How well do first-principles methods describe gamma-ZrH?

Lattice constant c
- calculated, GGA-PBE: 5.024 Å
- calculated, r²SCAN: 4.96 Å
- calculated, GGA-PBEsol: 4.984 Å
- experiment: 4.948 Å (diffraction)
- experiment: 4.97 Å (290 K, quoted from Zuzek et al.)

Lattice constant a
- calculated, r²SCAN: 3.253 Å
- calculated, GGA-PBE: 3.229 Å
- calculated, GGA-PBEsol: 3.188 Å
- experiment: 3.243 Å (diffraction)

Volume
- calculated, PET-MAD-S 1.6 (machine-learned potential): 13.16 Å³/atom
- calculated, GGA-PBEsol: 12.71 Å³/atom
- calculated, r²SCAN: 13.11 Å³/atom
- calculated, SevenNet-l3i5 (machine-learned potential): 13.24 Å³/atom
- calculated, SevenNet-0 (machine-learned potential): 13.25 Å³/atom
- calculated, revPBE: 13.24 Å³/atom
- calculated, rSCAN: 13.07 Å³/atom
- calculated, GGA-PBE: 13.1 Å³/atom
- calculated, MACE-MPA-0 (machine-learned potential): 13.06 Å³/atom
- calculated, r2SCAN+rVV10: 13.01 Å³/atom
- calculated, rev-vdW-DF2: 13.06 Å³/atom
- calculated, LDA: 12.39 Å³/atom
- calculated, PET-OMAD-S (machine-learned potential): 12.7 Å³/atom
- calculated, PET-OMat-S (machine-learned potential): 13.08 Å³/atom
- experiment: 13.01 Å³/atom (diffraction)